Calculated properties

BLYP gives Ta4Nb3 [P6/mmm] (remark: doubtful: it includes the strain energy of another functional's geometry) an enthalpy of formation of 0.18 eV atom⁻¹.
BLYP predicts that 2H-YCuO2 [P63/mmc] (+1% biaxial strain in the (0001) plane) has a strain energy of 1.461 meV/atom and a half-trace of the in-plane stress tensor (compression negative) of 1.747 GPa.
BEEF-vdW gives MgPt₃O₆ (magnesium platinum oxide) [Cmmm, no. 65] a calculated electronic band gap of 0.34 eV.
HSE06 hybrid DFT gives Mg₂ZnN₂ (magnesium zinc nitride) [I4/mmm, no. 139] a calculated minimum direct band gap of 1.402 eV.
r2SCAN+SOC gives CrAs₂ (chromium arsenide) [C2/m, no. 12] a DOS within ~0.2 eV of EF of 0.373 states/eV per atom.
HSE06 hybrid DFT gives Mg₂Si (magnesium silicide) [Fm3̄m, no. 225] a calculated minimum direct band gap of 2.575 eV. Experiment gives it a smallest direct gap of 2.27 eV (antifluorite, E0 transition at k = 0, tentative assignment, electroreflectance).
HISS gives CuHg2AlSe4 [I-42m] a directional harmonic mean hole mass ⟨1/mh*⟩⁻¹ of 0.253 mₑ.
HSE06 hybrid DFT predicts that the La-Ir-Ga compound LaIrGa₃ [I4mm, no. 107] has a DOS within ~0.2 eV of EF of 0.490 states/eV per atom, an isotropic shear modulus μ (Hill approximation) of 29.67 GPa, a Hill-averaged Young's modulus of 80.31 GPa, an elastic tensor component C11 of 126.7 GPa, an elastic tensor component C12 of 55.16 GPa and an elastic tensor component C13 of 82.05 GPa.
r2SCAN meta-GGA predicts that Ba₃SSe₂ [Immm, no. 71] has a static dielectric constant ε0 of 12.8.
r2SCAN+D3(BJ) gives 3R-TaS₂ (-2% uniaxial strain parallel to [0001]) a calculated electronic band gap of 0.00 eV.
HSE06 hybrid DFT predicts that TiAl3-type NbGa₃ (-0.8% uniaxial strain parallel to [001]) (remark: without LO-TO splitting) has a highest-frequency Γ mode without LO–TO splitting of 249 cm^-1.
r2SCAN meta-GGA gives CsCdTlCl₆ (cesium cadmium thallium chloride) [P312, no. 149] ((0001) biaxial strain, ε∥ = +1.5%, ε⊥ = 0) a calculated electronic band gap of 2.83 eV.
WC predicts that Be₂Cd₂Se₃S [Cm, no. 8] (remark: doubtful: it includes the strain energy of another functional's geometry) has an enthalpy of formation of -0.68 eV atom⁻¹.
HSE06 hybrid DFT predicts that La2Rh4NiPdB2 [I4/mmm] has a polycrystalline longitudinal elastic wave velocity vl of 5.116 km/s, a transverse acoustic velocity vT in polycrystalline form of 2.522 km/s and an elastic-constant Debye temperature TD of 340.8 K.
r2SCAN+D3(BJ)+SOC predicts that LuIr [P63/mmc] (-2.4% uniaxial strain along [0001]) (remark: doubtful) has a strain energy of 5.637 meV/atom.
HSEsol gives ZnY3N [Pm-3m] (remark: without LO-TO splitting) a highest-frequency Γ mode without LO–TO splitting of 385 cm^-1.
PET-OMAD-S (machine-learned potential) predicts that Mg₃GeC₂N₆ [C2/m, no. 12] (remark: doubtful: the cell and its end members may not have kept one structure) has a mixing energy relative to MgCN₂ and MgGeN₂ in the R3̄m structure of 206.6 meV/atom.
DFT (PBEsol) predicts that Sc₅GaN₆ (scandium gallium nitride) [P2/m, no. 10] has a lowest zone-centre optic mode frequency (negative when imaginary) of 98.92 cm^-1.
LDA+U gives beta1-Mg₃Nd a cell volume per atom of 25.3 Å³/atom. Experiment gives it a volume of 25.23 Å³/atom (diffraction).
LAK predicts that Fr₂MoOI₅ [I4mm, no. 107] (-3% uniaxial strain parallel to [110]) (remark: not the ground state) has a max. atomic spin moment ms of 0.899 μ_B.
vdW-DF-cx gives LiBaAgVSe4 [I-4] (remark: doubtful: it includes the strain energy of another functional's geometry) an enthalpy of formation of -0.95 eV atom⁻¹.
r2SCAN meta-GGA predicts that LaNi₂B₂C [I4/mmm, no. 139] has a lowest zone-centre optic mode frequency (negative when imaginary) of 140.1 cm^-1.
HSE06 hybrid DFT gives Sc3NiGa3Ge2 [P-62m] an enthalpy of formation of -0.75 eV atom⁻¹.
r2SCAN meta-GGA predicts that ScInBiO₂ (scandium indium bismuth oxide) [I4mm, no. 107] ((001) biaxial strain, ε∥ = +2.4%, ε⊥ = 0) has a calculated electronic band gap of 0.00 eV.